Calculated properties

With PBEsol, we obtain for orthorhombic Ba3 Hf1 O9 Sn2 in Cmmm, orthorhombic a density of 7.578 g/cm^3, an average distance from each atom to its closest neighbor of 2.237 Å, a cell parameter a of 5.847 Å, a cell length b of 17.54 Å, a cell parameter along the c axis of 4.153 Å and a ⟨d$_{NN}$⟩ (Sn site, 6-fold coordination) of 2.071 Å.
With PBEsol, we obtain for tetragonal Ge1 O5 W1 in I4mm, tetragonal (at 6 GPa) a relative change in volume ΔV/V$_{0}$ of -4.098 %.
With PBE+D3(BJ), we obtain for 1T-SnSe$_{2}$ in P$\bar{3}$m1, trigonal (+0.75% uniaxial strain along [11-20]) a strain energy of 0.386 meV/atom and a σ (uniaxial, tension positive) of 0.644 GPa.
With PBEsol, we obtain for trigonal Cs1 I2 Na1 in P$\bar{3}$m1, trigonal a hole effective mass m$_{h}$* harmonically averaged over directions of 0.852 mₑ.
With PBEsol, we obtain for cubic Cs2 Ge1 I6 Pb1 in Fm$\bar{3}$m, cubic (+3% biaxial strain in the (001) plane) a density of 4.675 g/cm^3, an average distance from each atom to its closest neighbor of 3.245 Å, a shortest I–neighbor distance in the first coordination shell of 2.897 Å, a first-shell I bond distance (max.) of 3.217 Å and an out-of-plane strain ε$_{⊥}$ for the (001) orientation of -0.711 %.
With HSE06@PBE, we obtain for a sheet of In8Te2Se5S (-3% uniaxial strain in its plane, at right angles to a shortest lattice vector) a calculated minimum direct band gap of 2.423 eV.
Calculations on rhombohedral Al1 Co4 Ge3 in R3, rhombohedral with optB88-vdW yield a density of states within about 0.2 eV of the Fermi energy of 0.697 states/eV per atom, a spin polarization near the Fermi level of -51.30 % and a maximum local spin moment of 0.305 μ_B.
Calculations on cubic Ni3 Sn1 in Fm$\bar{3}$m, cubic with PET-MAD-S 1.6 (machine-learned potential) yield a V/N of 13 A^3/atom. Experimentally, Ni3 Sn1 (Fm-3m) has a volume of 13.37 Å³/atom (diffraction).
With rev-vdW-DF2, we obtain for GeZnSeTe in P-6m2 a formation energy of -0.1 eV atom⁻¹.
With LDA, we obtain for orthorhombic Al1 As3 Ga2 in Imm2, orthorhombic (+2% biaxial strain in the (001) plane, other dimensions held) a calculated E$_{g}$ of 0.6 eV.
Calculations on rhombohedral Ag7 Cu1 O4 in R$\bar{3}$m, rhombohedral (+1% biaxial strain in the (10-10) plane) with PBE yield a strain energy of 0.080 meV/atom and an average in-plane normal stress (+ tensile, − compressive) of 0.131 GPa.
With PBE, we obtain for rhombohedral Al1 B4 N4 P1 in R3m, rhombohedral (+0.75% biaxial strain in the (0001) plane) a calculated E$_{g}$ of 0.0 eV.
Calculations on 1T-PtSe2 in P-3m1 (-3% biaxial strain in the (0001) plane) with PBE+D3(BJ) (remark: without LO-TO splitting) yield a highest phonon wavenumber at q = 0 (without LO–TO splitting) of 223 cm^-1.
Calculations on a sheet of Bi5SbSeTe8 (-2% biaxial strain in its plane) with PET-MAD-S 1.6 (machine-learned potential) yield a strain energy of 5.177 meV/atom and a mean in-plane 2D stress (positive = tensile) of -1.312 N/m.
With PET-OMat-S (machine-learned potential), we obtain for tetragonal Mo1 Si8 Ti2 V1 in P4/mmm, tetragonal a V/N of 14 A^3/atom.
With LDA, we obtain for trigonal Mo1 S2 Se6 W3 in P3m1, trigonal (+1.6% biaxial strain in the (0001) plane) a calculated E$_{g}$ of 0.3 eV.
With PBE, we obtain for orthorhombic Li1 Mn2 O4 Sc1 in Pmmm, orthorhombic a net spin moment of 0.0 μB per atom.
With PBEsol, we obtain for theta-Al$_{2}$O$_{3}$ in C2/m, monoclinic (-1.2% uniaxial strain along [001]) a first-shell Al bond distance (max.) of 1.996 Å and a mean transverse strain ε$_{trans}$ of 0.377 %.
With PBE+D3(BJ), we obtain for hexagonal Ag1 As1 Ca1 in P6$_{3}$/mmc, hexagonal (on the lattice of SrAgAs) an elastic constant C$_{44}$ of 16.14 GPa, a ν$_{H}$ of 0.259, a polycrystalline longitudinal sound velocity of 3.634 km/s, a speed of sound (shear waves, polycrystal) of 2.071 km/s and a Debye temperature derived from elastic moduli of 236.2 K. When unstrained Ag1 As1 Ca1 (P-62m) is measured, the Debye temperature is 278 K (single crystal, calorimetric, low-temperature Cp/T fit with T^3 and T^5 terms).
With PBE+D3(BJ), we obtain for monoclinic Pt1 Se4 V1 in C2/m, monoclinic a net spin moment of 0.2 μB per atom.
With HSE06@PBE, we obtain for orthorhombic O2 Si1 in Cmcm, orthorhombic (+1% biaxial strain in the (100) plane, other dimensions held) a calculated E$_{g}$ of 7.2 eV. Experiment gives unstrained O2 Si1 (phase not stated) a band gap of 9.0 eV (300 K).
Calculations on antifluorite K2PtCl6 with GW (G₀W₀@PBE) yield a calculated E$_{g}$ of 4.0 eV.
With PBE, we obtain for trigonal Cu4 Ga3 In1 O8 in P$\bar{3}$m1, trigonal a V/N of 12 A^3/atom.
With r2SCAN+D3(BJ), we obtain for δ-GaSe in P63mc (-0.5% uniaxial strain along [11-20]) a hole effective mass m$_{h}$* harmonically averaged over directions of 0.313 mₑ, a strain energy of 0.218 meV/atom and a σ (uniaxial, tension positive) of -0.494 GPa. In experiments on GaSe (P63mc), the hole mass is 1.17 m_e (film, 3 layers, in the basal plane, room-temperature ARPES).
With r2SCAN, we obtain for cubic Cl1 Cs2 F6 Pb1 in Fm$\bar{3}$m, cubic a formation energy of -2.2 eV atom⁻¹.
With WC, we obtain for trigonal Cd2 Se1 Te1 in P3m1, trigonal a formation energy of -0.4 eV atom⁻¹.
Calculations on a sheet of SnBrI with PBE+D3(BJ) (remark: doubtful) yield an electron affinity of 3.8 eV.
Calculations on orthorhombic Hf1 Si1 in Cmmm, orthorhombic with PET-OMat-S (machine-learned potential) (remark: doubtful: it relaxed to a cell whose proportions differ from the given one's by over 8%) yield a formation energy of -0.5 eV atom⁻¹. Experiment gives Hf1 Si1 (Pnma) a formation enthalpy of -142.26 kJ/mol.
Calculations on monoclinic S4 Sn3 Te4 Ti1 in C2/m, monoclinic (+5.4% shear strain between [100] and [010]) with MACE-MPA-0 (machine-learned potential) yield a strain energy of 3.407 meV/atom and a shear stress of 0.701 GPa.
With AM05, we obtain for orthorhombic Br2 Ca1 I1 K1 in Pmma, orthorhombic a lowest q = 0 optical phonon frequency ν$_{opt}$ (minus sign if imaginary) of -42.36 cm^-1.
Calculations on PbFCl-type ZrOS with PET-OMAD-S (machine-learned potential) yield a lowest q = 0 optical phonon frequency ν$_{opt}$ (minus sign if imaginary) of 163.2 cm^-1.
Calculations on cubic S2 Zr1 in Fm$\bar{3}$m, cubic with rev-vdW-DF2 yield a V/N of 20 A^3/atom.